Calculated properties

1. Ti6Na2O13 in #12: r2SCAN+D4 volume per atom 12 Å³/atom [experiment: volume 12.20 Å³/atom (diffraction)]
2. DyFeO3 in Pnma: HSE06 (remark: 4f levels left out) computed band gap 3.6 eV [experiment: DyFeO3 (Pnma): band gap 2.1 eV (nanostructure)]
3. chalcopyrite GaLiTe2, on the r2SCAN+rVV10 structure: mTASK computed band gap 2.8 eV [experiment: band gap 2.31 eV (chalcopyrite)]
4. Al5Y3O12 garnet: GGA-PBE P-wave velocity 8.28 km/s, vT 4.80 km/s, Debye temp. 711 K [experiment: longitudinal speed of sound 8.6 km/s (garnet, single crystal), transverse speed of sound 5.03 km/s (garnet, single crystal), Debye temperature 747 K (garnet, from elastic constants)]
5. Ir2EuSi2 in #139: vdW-DF2 P-wave velocity 4.35 km/s, vT 2.64 km/s, Debye temp. 325 K [experiment: Debye temperature 270 K (single crystal, calorimetric, low-temperature specific heat)]
6. SeO2 in P42/mbc: PBE0 unit cell dimension a 8.587 Å, c-axis length 5.076 Å [experiment: a = 8.353, c = 5.051 Å (tetragonal)]
7. tetragonal BiOCl in P4/nmm: HSE06+D3 (remark: the highest polar mode's) νTO(Γ) 501 cm-1
8. ThOS in #129: LAK unit cell dimension a 4.014 Å, c-axis length 6.858 Å [experiment: a = 3.963, c = 6.746 Å (PbFCl type)]
9. rock-salt ZrN: HSE06+D3 incompressibility 294 GPa [experiment: bulk modulus 248 GPa]
10. alpha-MnSO4: PBE+U site-resolved spin magnetic moment of Mn 4.25 μ_B [experiment: ordered moment 4.8 μB (orthorhombic, for Mn, 4.2 K)]
11. N6H24Sb4S3O12F12 in #143: r2SCAN+D4 unit cell dimension a 16.861 Å, c-axis length 7.467 Å [experiment: a = 17.104, c = 7.543 Å (trigonal, single crystal, 298 K, X-ray diffraction)]
12. Ag5CsTe3 in #136: r2SCAN0 computed band gap 1.6 eV